Simulation summary

Cd₃PdN in #221; DFT (PBE); density of states within about 0.2 eV of the Fermi level 0.432 states/eV per atom
LaGa₂ in #191, in the unit cell of SrGa₂; TPSS; density of states within about 0.2 eV of the Fermi level 0.566 states/eV per atom; mean Fermi velocity 4.929 10⁵ m/s
CoAgCu₂ in #166; DFT (PBEsol); density of states within about 0.2 eV of the Fermi level 0.710 states/eV per atom; mean Fermi velocity 4.151 10⁵ m/s; spin polarisation near the Fermi level -55.28 %; largest spin moment on one atom 1.601 μB; Drude plasma energy (mean over directions) 6.498 eV; Drude plasma energy (in the basal plane) 6.601 eV
W₃Zr₂N₅ in #166, in the unit cell of Nb₃Zr₂N₅; DFT (PBEsol); density of states within about 0.2 eV of the Fermi level 0.477 states/eV per atom
In₂AuSb₃ in #44, in the unit cell of In₂GaSb₃; r2SCAN meta-GGA; density of states within about 0.2 eV of the Fermi level 0.515 states/eV per atom
fcc gold; DFT (PBE); density of states within about 0.2 eV of the Fermi level 0.280 states/eV per atom; mean Fermi velocity 13.52 10⁵ m/s; shear modulus (Hill average) 21.05 GPa; Young's modulus (Hill average) 60.27 GPa; elastic constant C11 163.6 GPa; elastic constant C12 139.4 GPa [measured: shear modulus 27 GPa (polycrystal, pure, annealed), Young's modulus 80 GPa (fcc, 298 K), C11 186 GPa (fcc), C12 157 GPa (single crystal, 298 K, adiabatic)]
MoWS₆ in #99; DFT (PBE); density of states within about 0.2 eV of the Fermi level 0.268 states/eV per atom
Ta₂AsP in #44, -0.5% uniaxial strain parallel to [010]; DFT (PBE); density of states within about 0.2 eV of the Fermi level 0.137 states/eV per atom; energy relative to the unstrained cell 0.282 meV/atom; uniaxial stress, positive in tension -1.012 GPa
CrPtS₄ in #10, uniaxially strained by +1.5% along [001], zero transverse strain; rev-vdW-DF2; density of states within about 0.2 eV of the Fermi level 0.433 states/eV per atom; spin polarisation near the Fermi level 43.37 %; largest spin moment on one atom 2.505 μB; energy relative to the unstrained cell 1.472 meV/atom; uniaxial stress, positive in tension 1.993 GPa
PdAl₂ in #225; DFT (PBE); density of states within about 0.2 eV of the Fermi level 0.394 states/eV per atom; mean Fermi velocity 10.42 10⁵ m/s
LaYCu₂Sb₄ in #99; DFT (PBEsol); density of states within about 0.2 eV of the Fermi level 0.309 states/eV per atom
bismuth ferrite in #161; DFT (PBEsol) (remark: not the ground state); density of states within about 0.2 eV of the Fermi level 0.587 states/eV per atom; spin polarisation near the Fermi level -63.68 %; largest spin moment on one atom 2.598 μB [measured: ordered moment 4.11 μB (rhombohedrally distorted perovskite, single crystal, for Fe)]
MgAg2Cd in Fm-3m; PBEsol+D3(BJ); density of states within about 0.2 eV of the Fermi level 0.252 states/eV per atom; mean Fermi velocity 13.96 10⁵ m/s
NiFeSe₂ in #115; DFT-LDA (remark: not the ground state); density of states within about 0.2 eV of the Fermi level 0.938 states/eV per atom; mean Fermi velocity 2.385 10⁵ m/s; spin polarisation near the Fermi level 44.09 %; largest spin moment on one atom 1.122 μB
molybdenum monoboride in #63, in the unit cell of CrB; DFT (PBEsol); density of states within about 0.2 eV of the Fermi level 0.324 states/eV per atom; mean Fermi velocity 7.501 10⁵ m/s; Drude plasma energy (mean over directions) 8.436 eV; resistivity times mean free path, ρλ (mean over directions) 5.927 10⁻¹⁶ Ω m²
TlInTe₃ in #160; DFT-LDA; density of states within about 0.2 eV of the Fermi level 0.481 states/eV per atom; shear modulus (Hill average) 10.97 GPa; Young's modulus (Hill average) 30.66 GPa; elastic constant C11 74.00 GPa; elastic constant C12 36.22 GPa; elastic constant C13 39.54 GPa
TiCo₂Al in #123; DFT (PBE); density of states within about 0.2 eV of the Fermi level 0.731 states/eV per atom; mean Fermi velocity 2.699 10⁵ m/s
rock salt scandium nitride in #225, (001) plane strained biaxially by +4.5%; PW91; density of states within about 0.2 eV of the Fermi level 0.019 states/eV per atom
PdAu₂ in #63; DFT-LDA; density of states within about 0.2 eV of the Fermi level 0.326 states/eV per atom
gallium-II in #220, (111) plane strained biaxially by -0.5%; PBE+D4; density of states within about 0.2 eV of the Fermi level 0.397 states/eV per atom
WGe2 in I4/mmm; PBE+SOC; density of states within about 0.2 eV of the Fermi level 0.278 states/eV per atom; mean Fermi velocity 4.486 10⁵ m/s
fluorite-type Al₂Cu; DFT (PBEsol); density of states within about 0.2 eV of the Fermi level 0.281 states/eV per atom; mean Fermi velocity 11.49 10⁵ m/s
Pt₂SSeTe₂ in #6, under biaxial strain of +2% in the (001) plane, other dimensions fixed; rev-vdW-DF2; density of states within about 0.2 eV of the Fermi level 0.320 states/eV per atom; energy relative to the unstrained cell 7.182 meV/atom; mean in-plane stress, positive in tension 2.761 GPa
Ag₃In₃SnSb in #25, +1.2% uniaxial strain parallel to [010]; vdW-DF-cx; density of states within about 0.2 eV of the Fermi level 0.370 states/eV per atom
TiTaO₄ in #65, in the unit cell of TiVO₄; DFT (PBE); density of states within about 0.2 eV of the Fermi level 0.546 states/eV per atom
Nb₃CN₂ in #155; DFT-LDA; density of states within about 0.2 eV of the Fermi level 0.424 states/eV per atom
TaMoS₄ in #187, in the unit cell of TaMoSe₄; rev-vdW-DF2; density of states within about 0.2 eV of the Fermi level 0.422 states/eV per atom
NiAg₃ in #25; r2SCAN meta-GGA; density of states within about 0.2 eV of the Fermi level 0.525 states/eV per atom
TaNbC2 in P4/mmm; optB86b-vdW; density of states within about 0.2 eV of the Fermi level 0.343 states/eV per atom; mean Fermi velocity 8.479 10⁵ m/s
WMoCo₆ in #187, +3% uniaxial strain parallel to [112̄0]; DFT (PBE); density of states within about 0.2 eV of the Fermi level 0.714 states/eV per atom; spin polarisation near the Fermi level -20.34 %; largest spin moment on one atom 0.395 μB; energy relative to the unstrained cell 10.92 meV/atom; uniaxial stress, positive in tension 9.863 GPa
ZrTiN₂ in #123, uniaxially strained by +3% along [001], zero transverse strain; r2SCAN meta-GGA; density of states within about 0.2 eV of the Fermi level 0.439 states/eV per atom; mean Fermi velocity 7.023 10⁵ m/s; energy relative to the unstrained cell 15.23 meV/atom; uniaxial stress, positive in tension 14.29 GPa
V₂Te₃ in #148, (0001) plane strained biaxially by +1%; DFT-LDA; density of states within about 0.2 eV of the Fermi level 1.175 states/eV per atom; spin polarisation near the Fermi level 74.28 %; largest spin moment on one atom 1.899 μB